Simulation summary

Q: What does r²SCAN give for cadmium sulfide [R3m, rhombohedral] (under uniaxial strain of +3% in the [1-100] direction, other dimensions fixed)?
A: The calculated minimum vertical band gap is 1.494 eV.
Experiment gives unstrained CdS (P63mc) a band gap of 2.42 eV (bulk).

Q: What does PBEsol give for PtTl₂F₆ [P-3m1, trigonal] (-3% uniaxial deformation along [1-100])?
A: The calculated minimum vertical band gap is 2.239 eV.

Task: estimate the HSE06 result for K₂TeBrCl₅ [I4mm, tetragonal] (+1.2% uniaxial deformation along [100]) (remark: doubtful: this method may have relaxed the cell to another structure than the given one).
Answer: calculated minimum vertical band gap 3.447 eV, strain energy Es -0.518 meV atom⁻¹ and applied uniaxial stress (σ > 0 for tension) 0.175 GPa

Task: estimate the LDA result for CI₂Se₄ [Pna2₁, orthorhombic] (keeping the CBr₂Se₄ lattice) (remark: doubtful: it relaxed to a cell whose proportions differ from the given one's by over 8%).
Answer: calculated minimum vertical band gap 1.179 eV

Task: estimate the r²SCAN0 result for LaBi₂O₄I [P4/mmm, tetragonal].
Answer: calculated minimum vertical band gap 3.349 eV

Q: What does HSE06 give for C₁₀H₈I₂N₂Pd [C2/c, monoclinic]?
A: The calculated minimum vertical band gap is 2.576 eV.

Q: What does r²SCAN give for BeCdSnO4 [I-4]?
A: The calculated minimum vertical band gap is 2.169 eV.

Q: What does LAK give for Pb₄CdS₃Se₂ [R3m, rhombohedral]?
A: The calculated minimum vertical band gap is 1.206 eV.

Task: estimate the HSE06+D3 result for GaBiS [C2/m, monoclinic].
Answer: calculated minimum vertical band gap 0.776 eV

Q: What does PBEsol give for Ca₄TeSF₄ [Cmmm, orthorhombic] (+1.2% uniaxial deformation along [010])?
A: The calculated minimum vertical band gap is 2.646 eV.

Task: estimate the vdW-DF3-opt1 result for 2H-strontium nickelate (biaxially strained by +0.8% in the (11-20) plane).
Answer: calculated minimum vertical band gap 1.338 eV

Task: estimate the HSE06 result for Ba3WO6 [Fm-3m].
Answer: calculated minimum vertical band gap 4.143 eV

Q: What does r²SCANh give for SrPdSb₂O₆ [R3, rhombohedral]?
A: The calculated minimum vertical band gap is 1.373 eV.

Task: estimate the rev-vdW-DF2 result for VSeSN₃Cl₂ [P-1, triclinic].
Answer: calculated minimum vertical band gap 0.768 eV

Task: estimate the TASK result for ilmenite silver antimonate [R-3, rhombohedral].
Answer: calculated minimum vertical band gap 1.436 eV
In the lab, AgSbO3 (Fd-3m) shows a band gap of 2.3 eV (powder, spectroscopic ellipsometry).

Q: What does evGW0@r²SCAN give for scandium chloride [P6₃/m, hexagonal]?
A: The calculated minimum vertical band gap is 6.679 eV.

Q: What does r²SCAN+D3(BJ)-ATM give for C12H16CdN2O8 [C2/m]?
A: The calculated minimum vertical band gap is 3.812 eV.

Q: What does HSE06 give for red lead [P2₁/c, monoclinic] (keeping the Sn₃O₄ lattice)?
A: The calculated minimum vertical band gap is 2.923 eV.

Q: What does TASK give for coronene (C₂₄H₁₂)?
A: The calculated minimum vertical band gap is 2.964 eV.
Experiment gives C24H12 (P21/c) an optical gap of 2.8 eV (film, 100 nm, electron energy-loss spectroscopy).

Q: What does HSE06 give for AgCu₂PSe₄ [I-42m, tetragonal]?
A: The calculated minimum vertical band gap is 1.445 eV and the hole conductivity effective mass (directional harmonic mean) is 0.322 m_0.

Task: estimate the LDA (VWN) result for SrMgS2 [Pmmn].
Answer: calculated minimum vertical band gap 2.196 eV

Q: What does LDA give for TiSi3O8 [Cmmm]?
A: The calculated minimum vertical band gap is 1.672 eV.

Q: What does evGW0@r²SCAN give for orthorhombic bismuth selenide (biaxially strained by -1.5% in the (001) plane)?
A: The calculated minimum vertical band gap is 1.512 eV.
In the lab, unstrained Bi2Se3 (tetradymite type, R-3m) shows a band gap of 0.28 eV.

Q: What does PBEsol+D3(BJ) give for C₂₂H₁₂N₂O₂S [P-1, triclinic] (under 1.5 GPa)?
A: The calculated minimum vertical band gap is 0.749 eV.

Task: estimate the TASK result for In₃AlGa₂As₃Sb₃ [P31m, trigonal].
Answer: calculated minimum vertical band gap 0.593 eV

Q: What does PBEsol give for CdZn₄SeTe₄ [Cm, monoclinic] (remark: doubtful: it relaxed to a cell whose proportions differ from the given one's by over 8%)?
A: The calculated minimum vertical band gap is 0.333 eV.

Q: What does N12-SX give for potassium tantalate [Cmmm, orthorhombic]?
A: The calculated minimum vertical band gap is 4.531 eV and the hole conductivity effective mass (directional harmonic mean) is 2.110 m_0.
Experiment gives KTaO3 (Pm-3m) a smallest direct gap of 4.35 eV (single crystal, spectroscopic ellipsometry).

Q: What does evGW0@r²SCAN give for ScGaB₂O₆ [R-3, rhombohedral]?
A: The calculated minimum vertical band gap is 8.309 eV.

Q: What does r²SCAN give for ordered Mg₀.₂₅Hg₀.₇₅S [C2/m, monoclinic]?
A: The calculated minimum vertical band gap is 1.239 eV.

Task: estimate the HSE06 result for BaPdO₃ [P6₃/mmc, hexagonal].
Answer: calculated minimum vertical band gap 3.579 eV

Task: estimate the PBEsol result for Pb₃Cd₂S₅ [I4/mmm, tetragonal].
Answer: calculated minimum vertical band gap 0.530 eV

Task: estimate the r²SCAN+D3(BJ) result for MgZnAl₄Se₈ [R3m, rhombohedral].
Answer: calculated minimum vertical band gap 1.389 eV